{"compound": "CoFCl", "space_group": "P21/m", "system": "spins parallel", "method": "B3PW91", "largest on-site spin moment [μB]": 2.681}
{"compound": "Sc2InS", "space_group": "P63/mmc", "method": "PBEsol", "B0 [GPa]": 83}
{"compound": "C₁₀H₆Se₂", "space_group": "P-1", "method": "rVV10", "remark": "doubtful: the cell isn't fully relaxed", "theoretical bandgap [eV]": 2.04}
{"compound": "NiIn₅ intermetallic", "space_group": "I4/mcm", "method": "PET-OMat-S (machine-learned potential)", "average volume per atom [Å^3/atom]": 23.0}
{"compound": "Sc₂V₂AsP₃O₁₆", "space_group": "Cm", "system": "spins alternating (001) planes", "method": "r2SCAN", "largest on-site spin moment [μB]": 1.862, "ΔE with respect to the FM-initialized state [meV per V atom]": -2.91}
{"compound": "C3H5NS2", "space_group": "P-1", "system": "at 3 GPa", "method": "r2SCAN", "effective mass of electrons [m_e]": 2.17}
{"compound": "Al₃B₄N₆As", "space_group": "R3m", "system": "-0.8% biaxial strain in the (0001) plane", "method": "PET-MAD-S 1.6 (machine-learned potential)", "average volume per atom [Å^3/atom]": 8.8}
{"compound": "rubidium cadmium bismuth bromide RbCdBiBr₆", "space_group": "P312", "system": "on the lattice of CsCdBiBr6", "method": "PBEsol", "modulus of rigidity (Hill average) [GPa]": 3.75, "modulus of elasticity (Hill average) [GPa]": 9.84, "c11 [GPa]": 19.13, "c12 [GPa]": 9.05, "c13 [GPa]": 5.24}
{"compound": "Ni₂CoAl₄ intermetallic", "space_group": "P4/mmm", "method": "r2SCAN", "c13 [GPa]": 98.74, "c33 [GPa]": 254.9, "c44 [GPa]": 97.07, "largest on-site spin moment [μB]": 1.232, "Poisson's ratio from the Hill-averaged bulk and shear moduli": 0.245, "speed of sound (longitudinal, polycrystalline) [km/s]": 7.192}
{"compound": "NaCuBi₂O₂S₂", "space_group": "P-4m2", "method": "r2SCAN+D3(BJ)", "reciprocal of the direction-averaged inverse hole effective mass [m_e]": 0.952, "median energy of optical transitions [eV]": 4.835}
{"compound": "LTO La₂CuO₄", "system": "-1% biaxial strain in the (001) plane", "experiment": "La2CuO4 (Cmce): a = 5.356 Å (X-ray powder diffraction, on the paper's own axes); unstrained La2CuO4 (Cmce): density 7.03 g/cm³ (single crystal, annealed in N2)", "method": "r2SCAN", "a-axis lattice constant [angstrom]": 5.258, "unit-cell parameter b [angstrom]": 12.99, "lattice parameter c [angstrom]": 5.539, "mass density [g/cm3]": 7.115, "mean nearest-neighbor separation [angstrom]": 2.143, "shortest O–neighbor distance in the first coordination shell [angstrom]": 1.914}
{"compound": "Pb₂Li₂STeF₂", "space_group": "P4mm", "method": "r2SCAN+rVV10", "formation energy per atom [eV per atom]": -1.60}
{"compound": "Ti₂WPt₃ intermetallic", "space_group": "P3m1", "system": "at 3 GPa", "method": "PBEsol", "a-axis lattice constant [angstrom]": 2.784, "lattice parameter c [angstrom]": 13.47, "mass density [g/cm3]": 15.88, "mean nearest-neighbor separation [angstrom]": 2.690, "shortest Ti–neighbor distance in the first coordination shell [angstrom]": 2.655, "first-shell Ti bond distance (max.) [angstrom]": 2.856}
{"compound": "gold indium sulfide AuInS₂", "space_group": "Pna2₁", "method": "PBEsol", "formation energy per atom [eV per atom]": -0.33}
{"compound": "TiNi4Ge5", "space_group": "P4/mmm", "method": "PBEsol", "theoretical bandgap [eV]": 0.00}
{"compound": "nickel molybdenum hydride NiMoH₆", "space_group": "R-3m", "method": "HSE06", "mean density of states in a window of roughly ±0.2 eV centred on EF [states/eV per atom]": 0.244, "modulus of rigidity (Hill average) [GPa]": 38.65, "modulus of elasticity (Hill average) [GPa]": 107.5, "Poisson's ratio from the Hill-averaged bulk and shear moduli": 0.391, "speed of sound (longitudinal, polycrystalline) [km/s]": 6.012, "aggregate shear-wave velocity VS [km/s]": 2.547}